Calculated properties

HSE06@PBE run on InSe, 2D sheet finished: ionization energy = 6.39 eV
Stillinger-Weber (force field) run on ZnCd3Te4 (P-43m) finished: shear modulus (Hill average) = 20.49 GPa, Young's modulus (Hill average) = 53.45 GPa, elastic constant C11 = 66.86 GPa, elastic constant C12 = 34.76 GPa, elastic constant C44 = 24.13 GPa, Poisson's ratio (Hill average) = 0.304
PBEsol run on MoTiH (Cm), -1% uniaxial strain along [001] finished: lattice constant a = 4.773 Å, lattice constant b = 3.096 Å, lattice constant c = 4.514 Å, density = 7.263 g/cm³, mean distance to the nearest neighbour = 1.849 Å, shortest distance from Ti to its first shell of neighbours = 1.880 Å
Vashishta (force field) run on alpha-quartz SiO2 (P3221), +2% uniaxial strain along [11-20] finished: volume = 12.7 Å³ per atom; vs observed: unstrained SiO2 (P3221): volume 12.55 Å³/atom (diffraction)
PBEsol run on ordered Hf0.5Ti0.5Si2 (Amm2) finished: density of states within about 0.2 eV of the Fermi level = 0.226 states/eV per atom
PBEsol run on Zn7CuO8 (Amm2) finished: density = 5.757 g/cm³, mean distance to the nearest neighbour = 1.957 Å, lattice constant a = 3.213 Å, lattice constant b = 12.87 Å, lattice constant c = 9.056 Å, mean distance from the Cu site to its 4 nearest neighbours = 1.962 Å
MEAM (force field) run on ZrCu (Cmcm), +2% uniaxial strain along [001] (remark: doubtful: it relaxed to a cell whose proportions differ from the given one's by over 8%) finished: volume = 17.6 Å³ per atom
PBEsol run on fcc Ca (Fm-3m) finished: volume = 40.6 Å³ per atom; vs observed: volume 43.93 Å³/atom (298 K, diffraction)
PBE run on HgCd4Te5 (I-4), on the lattice of HgZn4Te5 finished: calculated band gap = 0.90 eV; vs observed: unstrained HgCd4Te5 (alloy, F-43m): band gap 1.05 eV (300 K, optical transmission)
PBEsol run on FeRbBr4 (P4/mmm) (remark: doubtful: the gap is so narrow that the bands may be inverted) finished: electron effective mass = 2.11 electron masses
PBE+D3(BJ) run on CuBr2 (C2/m), -0.8% biaxial strain in the (001) plane finished: density of states within about 0.2 eV of the Fermi level = 0.653 states/eV per atom, mean Fermi velocity = 3.592 10⁵ m/s, energy relative to the unstrained cell = 0.580 meV/atom, mean in-plane stress, positive in tension = -0.459 GPa
rev-vdW-DF2 run on ZrSi7C4Ge4 (P3m1) finished: density = 4.277 g/cm³, mean distance to the nearest neighbour = 2.140 Å, lattice constant a = 3.050 Å, lattice constant c = 30.18 Å, mean distance from the Zr site to its 10 nearest neighbours = 2.963 Å
PBEsol run on Pb2ZrTiO6 (P4mm) finished: formation energy = -2.45 eV per atom
HSE06@PBE run on InLiPI (R3m), at 2 GPa finished: calculated band gap = 1.10 eV
LDA run on Si3Ge2Sn (P3m1), +1% biaxial strain in the (0001) plane, other dimensions held finished: lowest optical phonon at the zone centre (negative if imaginary) = 59.97 cm⁻¹
GLLB-SC run on AgRb5Te3 (P-62m), at 2 GPa finished: hole mass (harmonic mean over directions) = 1.848 m_e
GFN1-xTB (tight binding) run on anatase TiO2 (I41/amd), +1% biaxial strain in the (001) plane finished: volume = 10.2 Å³ per atom; vs observed: unstrained TiO2 (I41/amd): volume 11.37 Å³/atom (298 K, diffraction)
r²SCAN run on ordered SrZr0.5Ti0.5O3 (P4/mmm) finished: formation energy = -3.52 eV per atom
PBE run on ZrW3GeSi7 (I4mm) finished: volume = 14.5 Å³ per atom
TPSS run on CdPbSe2 (R-3m) finished: hole mass (harmonic mean over directions) = 0.463 m_e
HSE06@PBE run on ordered Cd0.5Zn0.5S (P-4m2), P-4m2 order finished: calculated band gap = 2.35 eV
MS2 run on In6Se5S, 2D sheet finished: electron affinity = 4.26 eV
PBEsol run on HfSi5N8 (R-3m) finished: elastic Debye temperature = 917.8 K
RPBE run on Tl6AsSbO6 (Cm), at 3 GPa finished: calculated smallest direct gap = 1.271 eV